Simulation summary

Task: estimate the r²SCAN, from the optical spectrum result for KB2P2 (Pmc21).
Answer: free-carrier plasma energy 4.03 eV

Task: estimate the r²SCAN+rVV10, from the optical spectrum result for orthorhombic CuSe.
Answer: free-carrier plasma energy 3.27 eV

Q: What does PBEsol, from the optical spectrum give for V3AlC (Pm-3m) (wavelength: 450, thickness: 10)?
A: The free-carrier plasma energy is 3.20 eV.

Q: What does r²SCAN, from the optical spectrum give for AlLi2Ge (Fm-3m)?
A: The free-carrier plasma energy is 7.43 eV.

Task: estimate the r²SCAN, from the optical spectrum result for 1T-TaS2.
Answer: free-carrier plasma energy 4.82 eV
In experiments on TaS2 (P63/mmc), the plasma energy is 2.98 eV (roughly, in the basal plane, from the integrated optical conductivity, on a single crystal).

Task: estimate the PBEsol, from the optical spectrum result for Cu12Tl5K3Te16 (P4/mmm) (wavelength: 555, thickness: 200).
Answer: free-carrier plasma energy 3.97 eV

Q: What does PBEsol, from the optical spectrum give for Au5Mg4LiGe5 (I-4) (wavelength: 633, thickness: 10)?
A: The free-carrier plasma energy is 5.91 eV.

Task: estimate the r²SCAN, from the optical spectrum result for Ga4In33Zn2Rh5 (P4) (wavelength: 633, thickness: 10).
Answer: free-carrier plasma energy 2.81 eV

Task: estimate the PBEsol, from the optical spectrum result for SrCaAu2 (Fm-3m) (wavelength: 633, thickness: 10).
Answer: free-carrier plasma energy 6.11 eV

Task: estimate the r²SCAN, from the optical spectrum result for Y3CaTe4 (Pm-3m).
Answer: free-carrier plasma energy 4.94 eV

Task: estimate the PBEsol, from the optical spectrum result for Ni3InC (Pm-3m) (wavelength: 633, thickness: 10).
Answer: free-carrier plasma energy 3.91 eV

Task: estimate the r²SCAN, from the optical spectrum result for hexagonal Laves phase Ir3Mg2Si.
Answer: free-carrier plasma energy 3.92 eV